formula & symmetry & case & experimental value & method & remark & result \\
\hline
TaNbC & - & (11-20) film, about 9 Å thick & - & GGA-PBEsol & - & E$_{vac}$ − E$_F$ 3.56 eV \\
Cd$_2$Hg$_3$ZnTe$_6$ & Cm & - & - & Stillinger-Weber (force field) & - & lowest optical-branch frequency at the BZ center (negative for an imaginary mode) 44.57 cm^-1 \\
wurtzite MgO & P63mc & (11-20) surface, 9.9 Å film & MgO (Fm-3m): mean surface energy = 1 J/m² (298 K) & GGA-PBEsol & doubtful: it includes the strain energy of another functional's geometry & surface energy 1.47 J m⁻² \\
HfVSe4 & C2/m & - & - & GGA-PBEsol & doubtful: it includes the strain energy of another functional's geometry & formation energy -0.96 eV per atom \\
ZnCl2 & R-3m & - & - & HSE06@PBE & - & computed electronic band gap 5.65 eV \\
ordered Si$_{0.25}$Ge$_{0.75}$O$_2$ & C2 & - & - & PBE+D3(BJ) & - & computed electronic band gap 3.65 eV \\
GaAlNP & R3m & (11-20) surface, 5.3 Å film & - & HSEsol & - & electron affinity χ 4.38 eV \\
ordered ZnS$_{0.5}$Te$_{0.5}$ & P3m1 & - & - & GGA-PBEsol & - & unit-cell edge length a 4.041 angstrom; c-axis lattice parameter 19.86 angstrom \\
Mg$_2$Cd$_2$ZnS$_3$Se$_2$ & P1 & - & - & GGA-PBE & doubtful: it includes the strain energy of another functional's geometry & ΔE$_{mix}$ vs. Imm2 Cd$_4$ZnS$_3$Se$_2$ and Imm2 Mg$_4$ZnS$_3$Se$_2$ 0.365 meV per atom \\
CrB-type SrSi & Cmcm & (001) surface, 8.1 Å film & - & GGA-PBEsol & - & E$_{vac}$ − E$_F$ 2.99 eV \\
Sc$_2$AlInN$_4$ & Cm & - & - & GGA-PBE & - & atomic volume 11.2 Å^3/atom \\
In$_2$AlP$_2$Sb & Imm2 & - & - & r²SCAN & - & computed smallest valence-to-conduction band gap at the same k-point 0.759 eV \\
cerium(IV) oxide & I4$_1$/amd & - & CeO2 (cubic fluorite, Fm-3m): smallest direct gap = 3.27 eV (powder, UV-vis absorption) & r²SCAN & - & computed smallest valence-to-conduction band gap at the same k-point 2.004 eV \\
(001) Ta$_2$VC$_3$ surface & Immm & 4.6 Å slab & - & GGA-PBEsol & - & surface energy 3.93 J m⁻² \\
NbW$_2$S$_6$ & Cm & isolated sheet, number of layers: 2 & - & PBE+D3(BJ) & - & E$_{vac}$ − E$_F$ 5.90 eV \\
YSc$_5$N$_6$ & C2/m & neutral N vacancy (next to 5 Sc and 1 Y), 36-atom host supercell, chemical potentials taken from the elemental phases & - & PET-OMAD-S (machine-learned potential) & - & defect formation enthalpy ΔH$_f$ 3.69 eV \\